Relaxed structures from a DFT study of Pd on Zr's site in Pb2ZrTiO6 (R3m)

They can include metastable forms and reference structures, such as a clean host or a free molecule. Learned potentials proposed many of the starting structures, and made any amorphous part.

A periodic cell (O78Pb26PdTi13Zr12, charge +3, atomic moments summing to 0.9 μB), relaxed in r2SCAN:
130
Lattice="11.4679 -3.3105 4.7477 8.6009 1.6552 -9.4954 2.867 8.2762 9.4954" pbc="T T T"
O 10.072 2.262 -7.63
Ti 8.603 1.655 -6.278
O 9.929 0.622 -5.364
O 7.051 1.014 -5.381
O 8.829 3.294 -5.354
O 15.714 0.766 -5.305
O 12.83 1.027 -5.184
Pb 11.373 3.344 -4.891
Zr 11.441 -0.065 -3.866
Zr 17.227 0.024 -3.902
Zr 8.631 4.946 -3.875
O 15.803 -1.017 -2.861
O 18.829 -0.724 -2.91
O 7.538 -0.245 -2.871
O 10.78 1.683 -2.867
O 5.417 1.783 -2.892
O 7.454 3.523 -2.867
O 12.893 3.782 -2.884
O 10.282 4.314 -2.884
O 13.053 -0.696 -2.812
O 17.049 1.744 -2.834
Pb 14.448 1.644 -2.463
Pb 11.417 6.724 -2.502
Pb 8.601 1.654 -2.281
Ti 5.631 3.33 -1.561
Ti 11.533 3.393 -1.553
Ti 14.313 -1.646 -1.482
Ti 17.216 3.303 -1.484
O 2.979 0.018 -0.587
O 8.933 0.108 -0.605
O 7.11 2.156 -0.608
O 12.752 2.296 -0.571
O 15.682 2.609 -0.554
O 9.787 2.716 -0.595
O 9.962 7.314 -0.577
O 14.547 -0.03 -0.507
O 18.531 2.331 -0.493
O 4.258 2.631 -0.549
O 11.631 4.91 -0.534
O 17.321 4.97 -0.542
O 12.844 7.564 -0.55
Pb 17.168 -0.015 -0.166
Pb 5.83 0.027 -0.088
Pb 11.418 0.061 -0.064
Pb 8.568 4.889 -0.048
Pb 14.401 5.025 -0.03
Pd 8.619 1.66 0.702
Zr 2.912 1.634 0.899
Zr 14.326 1.681 0.879
Zr 11.429 6.597 0.867
O 8.328 3.303 1.746
O 7.372 0.597 1.756
O 10.185 1.07 1.769
O 11.298 8.358 1.849
O 11.297 -1.526 1.885
O 12.891 0.698 1.928
O 4.537 0.932 1.893
O 16.047 1.005 1.886
O 19.879 3.349 1.898
O 2.676 3.392 1.897
O 14.201 3.433 1.883
O 10.005 5.565 1.894
O 15.805 5.647 1.891
O 7.32 5.829 1.928
O 18.805 5.85 1.862
O 13.075 5.948 1.908
Pb 11.321 3.204 2.234
Pb 14.235 8.182 2.245
Pb 8.576 8.383 2.243
Pb 14.328 -1.755 2.258
Pb 8.593 -1.451 2.271
Pb 5.907 3.24 2.251
Pb 17.179 3.468 2.255
Ti 5.639 -0.038 3.308
Ti 11.535 -0.008 3.278
Ti 14.306 4.937 3.263
Ti 8.618 5.046 3.307
Ti 20.062 4.993 3.255
O 9.942 -0.65 4.137
O 5.944 1.671 4.142
O 12.815 -0.914 4.234
O 17.475 1.591 4.178
O 11.588 1.668 4.208
O 4.197 4.011 4.227
O 9.941 3.974 4.152
O 15.7 4.003 4.187
O 7.123 4.232 4.199
O 18.555 4.302 4.204
O 14.491 6.628 4.201
O 20.212 6.612 4.189
O 12.85 4.315 4.252
O 8.806 6.59 4.286
Pb 8.572 1.658 4.625
Pb 11.54 6.644 4.597
Pb 14.27 1.68 4.73
Pb 5.723 6.601 4.712
Pb 17.23 6.581 4.701
Zr 5.719 3.281 5.606
Zr 11.421 3.329 5.625
Zr 17.225 3.273 5.617
Zr 8.585 8.335 5.61
O 15.734 2.323 6.627
O 7.297 2.553 6.646
O 13.017 2.588 6.631
O 5.621 5.034 6.632
O 17.039 5.052 6.609
O 11.16 5.155 6.613
O 12.935 7.127 6.604
O 7.199 7.285 6.641
O 4.455 7.524 6.62
O 10.011 2.331 6.673
Pb 11.512 0.028 7.019
Pb 8.486 4.872 7.028
Pb 14.439 4.886 6.997
Ti 11.515 6.531 7.94
Ti 14.368 1.644 8.002
Ti 5.733 6.615 8.013
O 12.83 0.933 8.947
O 14.468 3.3 8.943
O 18.576 5.656 8.919
O 15.729 5.882 8.947
O 9.965 6.039 8.911
O 7.081 5.683 8.969
O 12.791 5.673 8.952
Pb 2.892 8.26 9.431
Pb 11.471 3.257 9.458
Zr 8.641 5.032 10.376
Zr 14.321 4.991 10.368
O 12.918 3.895 11.363
O 8.522 6.753 11.444

A periodic cell (O36Pb12PdTi6Zr5, charge +3, atomic moments summing to 0.9 μB), relaxed in r2SCAN with forces of up to 0.14 eV/Å left:
60
Lattice="5.7339 -6.621 -4.7477 -2.867 8.2762 -4.7477 5.7339 6.621 4.7477" pbc="T T T"
O 4.404 2.2 -7.831
O 1.8 2.966 -7.583
Pb 3.069 4.75 -6.972
Ti 2.845 1.547 -6.173
O 1.548 5.573 -5.522
O 7.1 5.608 -5.357
O 4.251 0.697 -5.33
O 3.137 3.281 -5.294
O 4.297 5.782 -5.328
O 5.903 -1.747 -5.241
O -1.329 5.948 -5.136
Pb 5.807 3.299 -4.834
Zr 8.604 5.054 -3.93
Zr 5.782 -0.036 -3.838
Zr 2.865 4.94 -3.796
O 4.288 -1.021 -2.913
O 1.377 3.957 -2.873
O 2.696 6.76 -2.898
O 8.344 6.834 -2.88
O 1.444 9.287 -2.93
O 7.319 -0.834 -2.781
O 5.632 1.737 -2.8
O 7.159 4.046 -2.831
O 4.448 4.239 -2.782
O 4.245 9.031 -2.783
O 1.585 -0.678 -2.74
Pb 2.812 1.515 -2.514
Pb 8.59 1.898 -2.52
Pb 5.745 6.431 -2.46
Pb 0.06 6.847 -2.522
Ti 2.847 -1.735 -1.574
Ti 5.704 3.274 -1.483
Ti -0.069 3.374 -1.543
Ti 8.629 -1.536 -1.425
Ti 2.947 8.211 -1.44
O 3.237 0.023 -0.557
O 1.365 2.164 -0.63
O 9.961 2.57 -0.555
O 1.374 7.547 -0.57
O 7.128 2.408 -0.522
O 5.9 4.983 -0.542
O 4.224 7.318 -0.509
O 7.133 7.59 -0.485
O 2.975 9.91 -0.506
O 8.807 -0.062 -0.376
O 4.242 2.663 -0.416
Pb 5.624 0.035 -0.091
Pb 0.028 0.199 -0.093
Pb 2.78 4.837 -0.063
Pb 8.623 4.935 -0.095
Pb 5.69 9.852 -0.044
Pd 2.815 1.606 0.665
Zr 8.549 1.699 0.895
Zr 5.682 6.522 0.94
O 2.279 3.183 1.748
O 8.338 3.459 1.896
O 4.231 5.441 1.879
O 5.539 8.323 1.867
O 4.362 10.771 1.952
Pb 5.568 3.072 2.193

A periodic cell (O78Pb26PdTi13Zr12, charge +5, atomic moments summing to 0.9 μB), relaxed in r2SCAN:
130
Lattice="11.4679 -3.3105 4.7477 8.6009 1.6552 -9.4954 2.867 8.2762 9.4954" pbc="T T T"
O 10.097 2.279 -7.586
Ti 8.662 1.653 -6.253
O 15.779 0.823 -5.354
O 8.768 3.337 -5.351
O 7.121 1.008 -5.291
O 9.984 0.732 -5.245
O 12.89 1.022 -5.208
Pb 11.378 3.399 -4.878
Zr 11.519 0.041 -3.825
Zr 17.259 0.072 -3.849
Zr 8.613 4.999 -3.836
O 15.813 -1.024 -2.935
O 18.779 -0.855 -2.907
O 7.192 3.897 -2.927
O 10.215 4.182 -2.891
O 13.082 -0.786 -2.835
O 17.039 1.735 -2.767
O 5.558 1.759 -2.814
O 12.92 3.921 -2.846
O 11.234 1.696 -2.676
Pb 8.672 1.68 -2.526
Pb 11.438 6.703 -2.492
Pb 14.473 1.675 -2.422
Ti 5.721 3.237 -1.577
Ti 11.6 3.394 -1.581
Ti 14.34 -1.629 -1.46
Ti 17.234 3.352 -1.478
O 8.938 0.086 -0.667
O 3.052 0.023 -0.56
O 14.53 0.036 -0.555
O 6.349 4.991 -0.58
O 11.606 5.017 -0.627
O 7.087 2.296 -0.522
O 12.756 2.407 -0.463
O 18.584 2.432 -0.502
O 15.697 2.639 -0.503
O 4.29 2.705 -0.506
O 10.034 7.572 -0.529
O 12.878 7.572 -0.497
O 9.679 2.901 -0.395
Pb 5.758 -0.067 -0.158
Pb 17.313 0.037 -0.122
Pb 11.429 0.054 -0.139
Pb 14.377 4.931 -0.025
Pb 8.34 4.537 0.219
Pd 8.548 1.537 0.679
Zr 11.408 6.573 0.832
Zr 2.92 1.64 0.886
Zr 14.371 1.631 0.913
Zr 17.21 6.667 0.921
O 7.445 0.223 1.63
O 9.893 5.36 1.655
O 10.008 0.798 1.756
O 18.776 5.81 1.829
O 12.832 0.618 1.881
O 4.68 1.067 1.852
O 8.104 3.057 1.882
O 2.697 3.364 1.922
O 14.173 3.385 1.92
O 15.73 5.644 1.883
O 7.355 5.722 1.878
O 12.966 5.819 1.921
O 11.39 8.295 1.947
O 11.056 -1.604 1.99
O 15.976 0.997 2.016
O 19.937 3.366 2.035
Pb 14.441 -1.844 2.24
Pb 11.545 3.31 2.239
Pb 17.31 3.354 2.255
Pb 14.203 8.101 2.26
Pb 8.634 8.472 2.274
Pb 5.684 3.261 2.353
Pb 8.884 -1.222 2.487
Ti 20.085 5.007 3.2
Ti 5.673 -0.04 3.276
Ti 11.654 0.041 3.313
Ti 14.368 4.931 3.277
Ti 8.613 5.047 3.354
O 20.271 6.907 3.866
O 5.973 1.707 4.106
O 10.009 4.041 4.129
O 12.873 -0.922 4.236
O 11.655 1.677 4.185
O 4.269 3.985 4.162
O 15.768 3.958 4.201
O 7.162 4.281 4.246
O 12.893 4.251 4.239
O 8.789 6.64 4.188
O 14.463 6.604 4.2
O 10 -0.529 4.261
O 18.633 4.461 4.287
Pb 8.61 1.746 4.648
Pb 14.383 1.66 4.698
Pb 17.265 6.636 4.688
Pb 5.719 6.675 4.704
Pb 11.6 6.65 4.687
Zr 5.766 3.327 5.633
Zr 11.491 3.33 5.633
Zr 17.26 3.371 5.633
Zr 8.657 8.285 5.612
O 15.859 2.193 6.576
O 10.03 2.336 6.64
O 13.093 2.554 6.646
O 5.602 5.082 6.641
O 12.947 7.225 6.612
O 7.143 7.367 6.614
O 10.228 7.553 6.648
O 7.315 2.551 6.651
O 17.095 5.024 6.708
O 11.329 5.063 6.679
O 4.434 7.565 6.665
Pb 14.353 5.052 7.015
Pb 11.563 0.048 7.055
Pb 8.599 4.952 7.066
Ti 14.342 1.687 7.984
Ti 5.739 6.588 8.014
Ti 11.475 6.601 7.966
O 14.553 3.307 8.921
O 8.717 3.362 8.928
O 7.145 5.732 8.928
O 12.854 5.677 8.923
O 18.615 5.73 8.937
O 12.899 0.944 8.973
O 10.013 5.976 8.984
O 15.747 5.955 9.012
Pb 11.451 3.388 9.398
Pb 2.912 8.183 9.427
Zr 14.31 4.964 10.352
O 12.908 3.868 11.274
O 8.367 6.768 11.425

A periodic cell (O78Pb26PdTi13Zr12, charge +5, atomic moments summing to 0.9 μB), relaxed in r2SCAN with forces of up to 0.11 eV/Å left:
130
Lattice="11.4679 -3.3105 4.7477 8.6009 1.6552 -9.4954 2.867 8.2762 9.4954" pbc="T T T"
O 9.928 2.626 -7.578
Ti 8.593 1.69 -6.247
O 7.285 0.655 -5.306
O 10.122 0.953 -5.325
O 8.468 3.287 -5.274
O 13.043 0.713 -5.219
Pb 11.385 3.328 -4.904
Zr 17.195 0.049 -3.892
Zr 8.597 4.966 -3.858
Zr 11.455 0.029 -3.845
O 12.894 -1.058 -2.87
O 15.609 -0.731 -2.887
O 5.941 1.748 -2.862
O 18.627 -1.007 -2.841
O 11.649 1.764 -2.834
O 17.309 1.755 -2.815
O 9.962 3.884 -2.787
O 12.694 4.292 -2.84
Pb 14.383 1.61 -2.48
Pb 8.582 1.694 -2.536
Pb 11.392 6.75 -2.495
Ti 5.63 3.386 -1.606
Ti 11.572 3.355 -1.611
Ti 14.305 -1.634 -1.478
Ti 17.196 3.326 -1.508
O 7.478 2.866 -0.672
O 15.855 -2.317 -0.551
O 14.168 0.027 -0.603
O 4.453 2.293 -0.615
O 18.731 2.623 -0.571
O 13.001 2.698 -0.581
O 10.155 7.609 -0.585
O 2.722 -0.008 -0.528
O 8.246 0.089 -0.536
O 10.227 1.935 -0.472
O 15.847 2.383 -0.508
O 11.131 4.857 -0.48
O 17.129 4.986 -0.533
O 12.983 7.283 -0.545
Pb 5.762 0.054 -0.153
Pb 17.185 0.067 -0.124
Pb 8.577 4.94 -0.088
Pb 14.368 4.994 -0.023
Pb 11.031 0.006 0.255
Pd 8.515 1.775 0.66
Zr 14.269 1.673 0.818
Zr 2.941 1.607 0.876
Zr 11.414 6.592 0.857
O 8.983 3.4 1.647
O 12.487 0.937 1.691
O 6.814 1.556 1.681
O 9.623 0.614 1.837
O 18.41 0.975 1.832
O 11.528 -1.47 1.92
O 6.026 -1.446 1.873
O 4.301 0.565 1.923
O 15.695 0.601 1.874
O 3.537 3.379 1.868
O 14.436 3.361 1.936
O 20.26 3.404 1.876
O 6.882 5.187 1.863
O 12.88 5.642 1.906
O 18.615 5.597 1.944
O 9.698 5.92 1.853
O 15.627 5.876 1.886
O 11.646 8.359 1.861
Pb 14.421 -1.779 2.247
Pb 11.399 3.281 2.178
Pb 17.164 3.364 2.241
Pb 14.183 8.232 2.244
Pb 8.585 8.45 2.224
Pb 8.531 -1.614 2.251
Pb 5.733 3.34 2.456
Ti 20.078 4.992 3.247
Ti 5.636 -0.039 3.272
Ti 8.632 4.997 3.287
Ti 14.306 4.973 3.27
Ti 11.549 -0.013 3.396
O 7.285 -0.589 4.129
O 5.505 1.738 4.112
O 11.349 1.702 4.14
O 16.943 1.655 4.142
O 7.271 3.873 4.131
O 4.494 4.389 4.129
O 10.074 4.27 4.205
O 15.866 4.29 4.19
O 8.362 6.559 4.199
O 14.188 6.643 4.189
O 19.937 6.585 4.237
O 10.163 -0.883 4.272
O 13.028 -0.611 4.268
O 18.81 3.887 4.258
O 13.028 4.075 4.309
Pb 8.637 1.681 4.598
Pb 14.384 1.731 4.638
Pb 11.535 6.711 4.64
Pb 17.181 6.608 4.711
Pb 5.736 6.678 4.665
Zr 11.501 3.336 5.647
Zr 17.164 3.307 5.6
Zr 8.599 8.307 5.595
Zr 5.745 3.342 5.662
O 12.898 2.154 6.627
O 9.901 2.553 6.621
O 15.503 2.722 6.602
O 17.407 5.019 6.642
O 5.926 5.106 6.618
O 10.023 7.236 6.644
O 12.696 7.577 6.596
O 7.174 2.36 6.664
O 4.271 7.319 6.681
O 6.995 7.618 6.653
O 11.677 5.04 6.793
Pb 11.397 0.054 7.028
Pb 14.388 5.068 6.971
Pb 8.58 4.917 7.051
Ti 11.365 6.667 7.925
Ti 14.327 1.759 7.984
Ti 5.738 6.594 8.021
O 13.083 0.647 8.923
O 7.245 5.915 8.95
O 14.142 3.351 8.954
O 10.173 5.697 8.999
O 15.885 5.658 8.975
O 13.112 6.362 9.008
Pb 11.368 3.283 9.43
Zr 8.601 5.015 10.403
Zr 14.34 4.982 10.386
O 12.75 4.21 11.362
Pb 14.335 4.946 14.205

A periodic cell (O36Pb12PdTi6Zr5, charge +4, atomic moments summing to 1.8 μB), relaxed in r2SCAN with forces of up to 0.13 eV/Å left:
60
Lattice="5.7339 -6.621 -4.7477 -2.867 8.2762 -4.7477 5.7339 6.621 4.7477" pbc="T T T"
O 3.997 2.892 -7.757
O 3.016 0.157 -7.635
Ti 2.755 1.625 -6.236
O 4.346 1.027 -5.38
O 7.236 5.864 -5.357
O 1.757 6.23 -5.418
O 5.575 -1.685 -5.27
O 2.618 3.348 -5.33
O 4.459 5.531 -5.265
O -1.175 5.644 -5.158
Pb 3.013 -1.642 -4.955
Pb 5.789 3.273 -5.042
Pb 2.32 8.204 -4.549
Zr 8.645 5.03 -3.983
Zr 5.77 0.039 -3.867
Zr 2.876 4.887 -3.872
O 3.896 9.121 -3.117
O 1.163 4.222 -2.954
O 4.021 -0.555 -2.923
O 6.966 4.293 -2.879
O 2.805 6.751 -2.905
O 3.107 -3.207 -2.79
O 5.78 1.779 -2.837
O 7.036 8.868 -2.822
O 1.109 8.979 -2.799
O 7.041 -1.089 -2.747
O 4.125 3.864 -2.676
Pb 5.779 6.675 -2.563
Pb 8.769 1.714 -2.525
Pb -0.101 6.663 -2.505
Pb 5.982 -3.243 -2.426
Pb 3.107 1.619 -2.394
Ti 2.755 -1.74 -1.637
Ti -0.034 3.343 -1.599
Ti 5.926 3.38 -1.627
Ti 8.605 -1.581 -1.453
Ti 2.899 8.226 -1.42
O 1.633 2.583 -0.716
O 7.316 2.674 -0.599
O 4.356 7.527 -0.606
O 2.759 9.918 -0.584
O 8.512 -0.042 -0.509
O 10.138 2.33 -0.519
O 5.524 4.866 -0.498
O 7.228 7.286 -0.534
O 1.504 7.369 -0.498
O 2.826 -0.012 -0.424
O 4.473 1.995 -0.391
Pb -0.035 0.154 -0.128
Pb 2.887 4.894 -0.145
Pb 5.754 9.874 -0.126
Pd 2.768 1.661 0.706
Zr 8.546 1.664 0.831
Zr 5.726 6.537 0.888
O 2.957 3.342 1.711
O 4.069 5.811 1.863
O 5.718 8.344 1.85
O 7.106 5.602 2.037
O 4.183 10.585 2.006
Pb 5.421 3.188 2.063

A periodic cell (O36Pb12PdTi6Zr5, charge +3, atomic moments summing to 0.9 μB), relaxed in r2SCAN with forces of up to 0.18 eV/Å left:
60
Lattice="5.7339 -6.621 -4.7477 -2.867 8.2762 -4.7477 5.7339 6.621 4.7477" pbc="T T T"
O 4.006 2.878 -7.73
O 3.001 0.157 -7.633
Ti 2.761 1.629 -6.227
O 4.334 1.02 -5.367
O 7.232 5.853 -5.361
O 1.763 6.196 -5.42
O 5.56 -1.656 -5.312
O 2.646 3.339 -5.31
O 4.461 5.543 -5.281
O -1.161 5.654 -5.15
Pb 3.043 -1.693 -4.955
Pb 5.784 3.258 -5.018
Pb 2.283 8.215 -4.565
Zr 8.656 5.03 -3.995
Zr 5.741 0.017 -3.859
Zr 2.901 4.905 -3.868
O 3.892 9.111 -3.117
O 4.072 -0.675 -2.944
O 5.743 1.783 -2.86
O 1.187 4.214 -2.943
O 6.993 4.275 -2.869
O 2.774 6.771 -2.911
O 3.037 -3.235 -2.792
O 7.065 -1.086 -2.767
O 7.046 8.878 -2.831
O 1.144 9.062 -2.802
O 4.205 3.982 -2.699
Pb 3.043 1.6 -2.502
Pb 8.771 1.76 -2.523
Pb -0.098 6.612 -2.508
Pb 5.807 6.653 -2.547
Pb 6.004 -3.233 -2.426
Ti 2.778 -1.736 -1.651
Ti 0.026 3.314 -1.559
Ti 5.893 3.389 -1.636
Ti 8.62 -1.579 -1.456
Ti 2.896 8.211 -1.422
O 1.511 2.592 -0.63
O 7.283 2.638 -0.609
O 4.35 7.508 -0.606
O 2.775 9.911 -0.589
O 8.535 -0.048 -0.509
O 10.094 2.355 -0.527
O 5.56 4.877 -0.482
O 7.22 7.299 -0.531
O 1.501 7.37 -0.502
O 2.886 -0.034 -0.408
O 4.46 2.045 -0.39
Pb -0.049 0.177 -0.094
Pb 2.881 4.912 -0.121
Pb 5.741 9.901 -0.096
Pd 2.763 1.67 0.703
Zr 8.523 1.657 0.83
Zr 5.735 6.535 0.897
O 2.922 3.352 1.711
O 4.076 5.802 1.853
O 5.699 8.345 1.861
Pb 5.398 3.12 2.042
O 4.195 10.594 1.966
O 7.13 5.658 2.061

A periodic cell (O78Pb26PdTi13Zr12, charge +3, atomic moments summing to 0.9 μB), relaxed in r2SCAN:
130
Lattice="11.4679 -3.3105 4.7477 8.6009 1.6552 -9.4954 2.867 8.2762 9.4954" pbc="T T T"
O 9.858 2.57 -7.605
Ti 8.586 1.694 -6.23
O 7.239 0.684 -5.291
O 12.975 0.735 -5.254
O 10.076 0.926 -5.326
O 8.479 3.295 -5.266
Pb 11.397 3.341 -4.842
Zr 17.195 0.031 -3.877
Zr 11.474 0.016 -3.842
Zr 8.557 4.961 -3.825
O 15.614 -0.802 -2.906
O 5.755 1.775 -2.866
O 11.541 1.779 -2.868
O 6.922 4.228 -2.88
O 12.666 4.253 -2.872
O 12.884 -0.983 -2.8
O 18.594 -1.034 -2.838
O 17.214 1.753 -2.819
O 9.934 3.913 -2.753
Pb 14.418 1.638 -2.452
Pb 8.665 1.661 -2.484
Pb 11.413 6.733 -2.453
Ti 11.559 3.357 -1.569
Ti 14.306 -1.638 -1.468
Ti 17.182 3.315 -1.487
Ti 5.701 3.354 -1.517
O 14.306 0.017 -0.574
O 13.003 2.638 -0.627
O 18.668 2.592 -0.55
O 7.299 2.673 -0.624
O 17.09 4.997 -0.564
O 12.932 7.34 -0.559
O 10.063 7.566 -0.553
O 2.719 -0.002 -0.535
O 4.379 2.346 -0.545
O 15.804 2.418 -0.503
O 11.278 4.889 -0.502
O 8.525 0.024 -0.449
O 10.211 2.05 -0.439
Pb 5.734 0.072 -0.074
Pb 17.112 0.067 -0.055
Pb 8.523 4.94 -0.075
Pb 14.323 4.972 -0.012
Pb 11.464 9.888 -0.013
Pb 10.901 -0.038 0.205
Pd 8.51 1.7 0.705
Zr 2.877 1.652 0.91
Zr 14.232 1.653 0.855
Zr 11.403 6.58 0.878
Zr 17.175 6.657 0.892
O 12.461 0.871 1.625
O 6.917 1.215 1.722
O 8.718 3.357 1.729
O 5.939 -1.48 1.879
O 11.401 -1.491 1.898
O 4.317 0.656 1.905
O 9.714 0.705 1.908
O 15.666 0.679 1.945
O 3.013 3.417 1.907
O 14.362 3.388 1.914
O 20.15 3.408 1.909
O 7.122 5.563 1.915
O 18.617 5.646 1.898
O 12.909 5.7 1.906
O 9.832 5.82 1.928
O 15.629 5.839 1.893
O 11.604 8.35 1.876
Pb 11.209 3.236 2.212
Pb 14.481 -1.695 2.272
Pb 8.483 -1.642 2.281
Pb 5.885 3.279 2.306
Pb 17.118 3.383 2.302
Pb 14.182 8.198 2.272
Pb 8.589 8.441 2.277
Ti 5.633 -0.029 3.286
Ti 11.493 -0.036 3.35
Ti 14.261 4.935 3.27
Ti 20.021 4.979 3.259
Ti 8.587 5.053 3.301
O 7.238 -0.642 4.148
O 11.376 1.687 4.125
O 12.971 -0.671 4.192
O 5.565 1.682 4.171
O 17.055 1.652 4.215
O 7.205 3.982 4.162
O 18.643 4.093 4.217
O 10.019 4.191 4.19
O 15.775 4.229 4.199
O 4.32 4.303 4.211
O 14.158 6.643 4.191
O 19.933 6.643 4.18
O 10.118 -0.867 4.277
O 12.927 4.118 4.271
O 8.434 6.574 4.284
Pb 11.582 6.694 4.62
Pb 8.563 1.668 4.652
Pb 14.321 1.691 4.731
Pb 17.209 6.566 4.715
Pb 5.736 6.694 4.705
Zr 5.701 3.338 5.608
Zr 11.436 3.329 5.619
Zr 17.171 3.306 5.644
Zr 8.607 8.306 5.629
O 12.844 2.271 6.629
O 7.149 2.38 6.646
O 9.869 2.514 6.626
O 15.54 2.609 6.641
O 5.897 5.082 6.629
O 17.266 5.059 6.641
O 6.966 7.587 6.631
O 12.689 7.584 6.579
O 11.612 5.073 6.734
O 4.261 7.286 6.665
O 10.024 7.347 6.748
Pb 8.458 4.883 7.038
Pb 14.412 5.011 7.024
Pb 11.481 0.092 7.072
Ti 11.353 6.588 7.896
Ti 14.329 1.687 8.012
Ti 5.709 6.631 8.025
O 14.134 3.38 8.925
O 7.22 5.917 8.938
O 18.713 5.887 8.912
O 13.144 6.241 8.921
O 12.95 0.723 8.971
O 10.171 5.703 9.009
O 15.893 5.665 9.005
Pb 11.401 3.271 9.463
Zr 14.324 4.964 10.383
O 12.736 4.183 11.347

A periodic cell (O36Pb12PdTi6Zr5, charge -1, atomic moments summing to 1 μB), relaxed in r2SCAN:
60
Lattice="5.7339 -6.621 -4.7477 -2.867 8.2762 -4.7477 5.7339 6.621 4.7477" pbc="T T T"
O 4.36 2.382 -7.662
O 1.632 2.525 -7.597
Ti 2.799 1.626 -6.219
O 5.786 -1.667 -5.278
O 4.292 0.789 -5.303
O 3.015 3.299 -5.306
O 1.377 5.736 -5.255
O 7.114 5.66 -5.307
O 4.311 5.788 -5.3
Pb 5.652 3.307 -4.799
Zr 5.74 -0.027 -3.853
Zr 2.828 4.958 -3.883
Zr 8.579 5.014 -3.888
O 1.379 4.003 -2.866
O 4.448 4.166 -2.852
O 4.219 -0.888 -2.845
O 7.283 -0.895 -2.841
O 5.673 1.739 -2.846
O 7.189 3.977 -2.799
O 2.904 6.689 -2.849
O 8.633 6.745 -2.838
O 4.377 8.944 -2.818
O 1.721 9.122 -2.816
Pb 6.053 -3.454 -2.521
Pb 8.557 1.831 -2.456
Pb 5.539 6.644 -2.469
Pb -0.106 6.838 -2.494
Pb 2.802 1.548 -2.418
Ti 2.893 -1.723 -1.496
Ti 8.607 -1.59 -1.454
Ti 5.721 3.307 -1.495
Ti -0.029 3.366 -1.53
Ti 2.834 8.267 -1.472
O 1.291 2.391 -0.623
O 9.94 2.565 -0.594
O 4.293 7.346 -0.562
O 2.941 -0.002 -0.533
O 8.67 -0.041 -0.501
O 7.115 2.371 -0.523
O 4.295 2.548 -0.501
O 5.822 4.937 -0.528
O 1.416 7.498 -0.525
O 7.161 7.51 -0.515
O 3.012 9.904 -0.5
O 4.281 12.495 -0.522
Pb 0.195 0.096 -0.058
Pb 5.718 0.085 -0.004
Pb 2.838 4.819 -0.022
Pb 8.576 4.986 -0.011
Pb 5.651 9.931 -0.041
Pd 2.918 1.628 0.739
Zr 8.654 1.673 0.9
Zr 5.679 6.589 0.898
O 2.758 3.304 1.831
O 5.592 8.364 1.847
O 8.499 3.433 1.897
O 4.252 5.578 1.905
O 7.29 5.882 1.905
O 4.399 10.767 1.861
Pb 5.54 3.204 2.259

A periodic cell (O36Pb12PdTi6Zr5, charge +5, net moment 1 μB), relaxed in HSE06 with forces of up to 0.14 eV/Å left:
60
Lattice="5.7339 -6.621 -4.7477 -2.867 8.2762 -4.7477 5.7339 6.621 4.7477" pbc="T T T"
O 3.929 3.076 -7.785
O 3.023 0.189 -7.614
Pb 3.39 5.012 -6.946
Ti 2.74 1.593 -6.252
O 2.658 3.481 -5.458
O 1.884 6.22 -5.517
O 4.329 1.057 -5.386
O 7.298 5.911 -5.367
O 5.571 -1.696 -5.304
O 4.568 5.537 -5.21
O -1.157 5.635 -5.16
Pb 2.968 -1.675 -4.929
Pb 5.83 3.215 -4.937
Pb 2.271 8.163 -4.516
Zr 8.656 5.059 -3.979
Zr 5.728 0.031 -3.88
Zr 2.853 4.872 -3.812
O 3.881 9.087 -3.181
O 1.179 4.168 -2.98
O 3.952 -0.46 -2.94
O 6.991 4.28 -2.888
O 2.741 6.729 -2.9
O 3.058 -3.168 -2.834
O 6.89 -1.286 -2.764
O 5.837 1.736 -2.831
O 6.996 8.857 -2.833
O 1.112 9.048 -2.777
O 4.126 3.791 -2.712
Pb 5.755 6.724 -2.566
Pb 8.775 1.733 -2.546
Pb -0.12 6.668 -2.5
Pb 3.129 1.626 -2.342
Ti 2.712 -1.738 -1.638
Ti -0.079 3.372 -1.601
Ti 5.961 3.4 -1.623
Ti 8.732 -1.542 -1.426
Ti 2.871 8.21 -1.391
O 1.636 2.487 -0.779
O 8.567 -0.019 -0.553
O 7.319 2.698 -0.606
O 4.329 7.508 -0.641
O 2.793 9.909 -0.581
O 10.134 2.36 -0.522
O 5.544 4.869 -0.524
O 7.227 7.371 -0.503
O 4.455 1.93 -0.392
O 1.509 7.371 -0.447
O 2.885 -0.097 -0.342
Pb -0.025 0.255 -0.144
Pb 2.879 4.879 -0.141
Pb 5.732 9.864 -0.116
Pd 2.757 1.656 0.697
Zr 8.551 1.688 0.842
Zr 5.714 6.532 0.897
O 2.87 3.329 1.677
O 4.001 5.814 1.813
O 5.628 8.319 1.833
O 4.208 10.618 1.987
Pb 5.412 3.057 2.055
O 7.069 5.617 2.074
